Calculated properties

According to r²SCAN, PbPtPr [#216] has a volume of 27.2 Å³ per atom.

According to r2SCAN+DMFT at 600 K, TiVN2 [Pmmn] has a magnetic ions' share of the states at the poorer edge of the gap by DMFT, taken as 0 if there is no gap or a wide band sets it of 0.00 %.

According to r²SCAN, ThNi2Pt3 [P6/mmm] has a bulk modulus of 208 GPa.

According to r²SCAN, ZrTa2C2 [P3m1] (no spin) has a formation energy of -0.67 eV per atom.

According to r²SCAN, Fe3Zr [#160] has a largest atomic moment of 3.16 μB, a magnetisation of 1.28 T, a size of the spin polarisation at Fermi level of 3 % and a lead of parallel spins over the best other order of 71.1 meV per magnetic atom.

According to r²SCAN, MgGe2As2 [#141] has a density of 4.33 g/cm³, an energy above competing phases of 67 meV/atom, a cohesive energy of 3.27 eV/atom and a states at Fermi level of 0.13 per eV per atom.

According to r2SCAN+U+rVV10, RuZrNi2Cl12 [#7] (remark: the magnetic order is undecided) has a net magnetic moment of 0.12 μB per atom.

At the r2SCAN+U level, InTiIrO5 [Pmc21] shows a formation energy of -2.02 eV per atom.

At the r2SCAN+rVV10 level, Ge5OSe4 [#147] shows a density of 5.24 g/cm³, an energy above competing phases of 47 meV/atom and a cohesive energy of 3.83 eV/atom.

According to r²SCAN, Mo9Ge [P-4m2] has a formation energy of 0.02 eV per atom.

According to PBEsol+DMFT at 600 K with a fixed double counting, paramagnetic, Ta9W3Fe14 [R3m] (double counting: fixed, bands: pbesol, kelvin: 600) has a paramagnet's gap by DMFT of 0.0 eV, a mass enhancement by DMFT of 1.83, an electronic heat capacity coefficient γ by DMFT, per formula unit of 202.7 mJ/(mol K²), a paramagnet's largest lasting local moment along one axis by DMFT of 0.84 μB and a largest instantaneous local moment along one axis by DMFT of 1.98 μB.

At the r²SCAN level, ordered In0.5Ga1.5O3 [#14] shows a formation energy of -2.01 eV per atom.

At the r2SCAN+rVV10 level, the (10-13) face of Bi2Mn [#164] shows a work function of 4.07 eV.

At the r²SCAN level, HfO2 (hafnia) [#60] shows a formation energy of -3.77 eV per atom. Experimentally, HfO2 (monoclinic, P21/c) has a formation enthalpy of -1144.7 kJ/mol (298 K).

According to r²SCAN, RuTi2O6 [#31] has a density of 5.17 g/cm³, an energy above competing phases of 21 meV/atom, a cohesive energy of 6.23 eV/atom and a states at Fermi level of 0.16 per eV per atom.

At the r²SCAN level, Ni4Pd3Cu [P4mm] shows a shear modulus of 68 GPa and a Young's modulus of 182 GPa.

According to PBEsol+DMFT at 600 K with a fixed double counting, paramagnetic, Co3Zn3C [Fd-3m] (double counting: fixed, bands: pbesol, kelvin: 600) has a paramagnet's gap by DMFT of 0.0 eV, a mass enhancement by DMFT of 1.49, an electronic heat capacity coefficient γ by DMFT, per formula unit of 12.4 mJ/(mol K²), a paramagnet's largest lasting local moment along one axis by DMFT of 0.20 μB and a largest instantaneous local moment along one axis by DMFT of 1.41 μB.

At the r2SCAN+rVV10 level, CoZnAg2S3 [#6] shows a net magnetic moment of 0.00 μB per atom.

According to r2SCAN+rVV10, SbS2 [#12] has a net magnetic moment of 0.00 μB per atom.

According to r2SCAN+rVV10, Ba2Sb [#139] has a density of 5.15 g/cm³, an energy above competing phases of 22 meV/atom, a cohesive energy of 3.52 eV/atom and a states at Fermi level of 0.45 per eV per atom. In experiments on Ba2Sb (I4/mmm), the density is 5.23 g/cm³ (La2Sb type, X-ray diffraction).

At the r²SCAN level, CoP (cobalt monophosphide) [#62] shows a volume of 11.3 Å³ per atom. When it is measured, the volume is 11.66 Å³/atom (diffraction).

At the r²SCAN level, CaBa4Ge [#129] (remark: the magnetic order is undecided) shows a largest atomic moment of 0.07 μB and a magnetisation of 0.01 T.

According to r2SCAN+U, RuTiO4 [#88] has a bulk modulus of 252 GPa.

According to r²SCAN, ZnLa2O2 [#139] has a net magnetic moment of 0.00 μB per atom.